DFT results

With DFT-r2SCAN, we obtain for Ta4IrCu3 in Pmmm, #47 a mean atomic volume of 15 Å³ per atom. With AM05, we obtain for RbMgNaTe2 in I-4m2, #119 a mean atomic volume of 35 Å³ per atom. Calculations on Co2Al2Pb in P-3m1 with DFT-PBEsol yield a mean atomic volume of 15 Å³ per atom. Calculations on Ca3STe2 in P-3m1, #164 with DFT (LDA) yield a mean atomic volume of 27 Å³ per atom. With DFT-r2SCAN, we obtain for RuPdNi2B2 in Fmm2, #42 (biaxial ε_∥ = -2.4%, (010) plane) a mean atomic volume of 10 Å³ per atom. With DFT-PBEsol, we obtain for La2Ni2Ag in Cmmm, #65 a mean atomic volume of 21 Å³ per atom. With DFT-r2SCAN, we obtain for Pd6S in R-3m, #166 a mean atomic volume of 15 Å³ per atom. Calculations on rock-salt AlP in Fm-3m, #225 with rSCAN yield a mean atomic volume of 16 Å³ per atom. With rev-vdW-DF2, we obtain for Ga5H9 in I4mm, #107 (remark: doubtful: two programs disagree under rev-vdW-DF2) a mean atomic volume of 16 Å³ per atom. Calculations on MnVCo3Ni3 in Amm2 with PET-OMat-S (machine-learned potential) yield a mean atomic volume of 11 Å³ per atom. Calculations on MnZn12 in Im-3 with DFT-PBEsol yield a mean atomic volume of 14 Å³ per atom. Calculations on Ti in P6/mmm with DFT-HSE06 yield a mean atomic volume of 17 Å³ per atom. As measured, Ti (P63/mmc) has a volume of 17.66 Å³/atom (diffraction). Calculations on NaBiSn2O6 in P4/mmm, #123 with r²SCAN+rVV10 yield a mean atomic volume of 13 Å³ per atom. Calculations on LuScMn4C4 in F222 (+3.6% biaxial strain in the (001) plane) with DFT-PBEsol yield a mean atomic volume of 11 Å³ per atom. Calculations on K2CN2 in C2/m, #12 with LAK yield a mean atomic volume of 18 Å³ per atom. With DFT-HSE06, we obtain for Ti2InTe4 in P2/m, #10 a mean atomic volume of 31 Å³ per atom.